Calculations on orthorhombic BiNbO₄ (bismuth niobate) (Cmc2₁, No. 36) (+1% equibiaxial strain in (001)) with GGA-PBEsol yield a volume per atom of 13.9 Å³/atom. In experiments on unstrained BiNbO4 (P-1), the volume is 13.55 Å³/atom (diffraction).
With SevenNet-0 (machine-learned potential), we obtain for NaNCO (R3m) a volume per atom of 14.7 Å³/atom. As measured, it has a volume of 13.93 Å³/atom (diffraction).
With PET-MAD-S 1.6 (machine-learned potential), we obtain for tetragonal SnSi₂ (I4₁/amd, No. 141) a volume per atom of 24.6 Å³/atom.
Calculations on Ba2CaSiO5 (P-42m) with rigid-ion Morse (force field) yield a volume per atom of 17.3 Å³/atom.
With GGA-PBEsol, we obtain for tetragonal PbTiSe₃ (P4mm, No. 99) a volume per atom of 26.6 Å³/atom.
With MS-B86bl, we obtain for NbMn4Al (F-43m) (remark: doubtful) a volume per atom of 12.5 Å³/atom.
With optB86b-vdW, we obtain for trigonal PtSSe (P3m1, No. 156) a volume per atom of 19.3 Å³/atom.
Calculations on monoclinic Sr₂Pd₂Au₂Si₃Ge (C2, No. 5) with PET-OMat-S (machine-learned potential) yield a volume per atom of 19.9 Å³/atom.
Calculations on HfPt (P4/nmm) with HSE yield a volume per atom of 18.9 Å³/atom. As measured, HfPt (Pm-3m) has a volume of 16.85 Å³/atom (diffraction).
With DFT-LDA, we obtain for cubic SrCaAuSb (F4̄3m, No. 216) a volume per atom of 26.1 Å³/atom.
Calculations on orthorhombic platinum silicide with HISS yield a volume per atom of 14.7 Å³/atom. Measurements on it find a volume of 14.95 Å³/atom (diffraction).
Calculations on monoclinic Mg₂Zn₄S₂TeSe₃ (C2, No. 5) with r²SCAN yield a volume per atom of 23.7 Å³/atom.
With HSE06+D3, we obtain for monoclinic AuS (gold monosulfide) (C2/m, No. 12) (-1.5% equibiaxial strain in (100)) a volume per atom of 22.4 Å³/atom.
With r²SCAN, we obtain for monoclinic GaAl₂As₂Bi (Cm, No. 8) a volume per atom of 25.6 Å³/atom.
Calculations on orthorhombic Ga₂AlN₂As (Imm2, No. 44) with r²SCAN yield a volume per atom of 14.2 Å³/atom.
Calculations on hexagonal BaO (barium monoxide) (P6₃mc, No. 186) with vdW-DF3-opt1 yield a volume per atom of 24.0 Å³/atom.